Simulation summary

At the DFT (PBEsol) level, KHgAs3O6 (space group R3) shows a volume of 19 Å³ per atom.

According to DFT (PBEsol), RuNi$_{3}$GeSi$_{3}$ (space group Pm, #6) has a volume of 13 Å³ per atom.

According to DFT (PBEsol), Ba2FeTaO6 (space group P4/mmm) (-3% uniaxial strain along [110]) (remark: not the ground state) has a volume of 13 Å³ per atom.

At the PBE+U level, Ni$_{3}$SnO$_{6}$ (space group R3, #146) shows a volume of 11 Å³ per atom.

According to optB88-vdW, IrO$_{2}$ (space group P4$_{2}$/mnm, #136) has a volume of 11 Å³ per atom. Experiment gives it a volume of 10.68 Å³/atom (diffraction).

At the DFT (PBEsol) level, ordered YSc$_{0.5}$In$_{0.5}$N$_{2}$ (space group I$\bar{4}$m2, #119) shows a volume of 13 Å³ per atom.

At the PET-MAD-S 1.6 (machine-learned potential) level, Ga2AlSb3 (space group I-4m2) shows a volume of 29 Å³ per atom.

According to DFT (PBE), NiAs-type RhBi (space group P63/mmc) has a volume of 22 Å³ per atom. Measurements on RhBi (P63/mmc) find a volume of 20.55 Å³/atom (diffraction).

At the DFT (PBEsol) level, LaZn$_{2}$ (space group Imma, #74) (biaxially strained by -0.8% in the (001) plane) shows a volume of 21 Å³ per atom. Experimentally, unstrained LaZn2 (Imma) has a volume of 23.00 Å³/atom (diffraction).

According to DFT (PBE), Mo$_{2}$RhPt (space group P3m1, #156) has a volume of 15 Å³ per atom.

According to DFT (PBEsol), hcp Y has a volume of 31 Å³ per atom. Experimentally, it has a volume of 33.18 Å³/atom (diffraction).

At the PET-OMat-S (machine-learned potential) level, TaSi$_{4}$C$_{5}$ (space group Cm, #8) shows a volume of 11 Å³ per atom.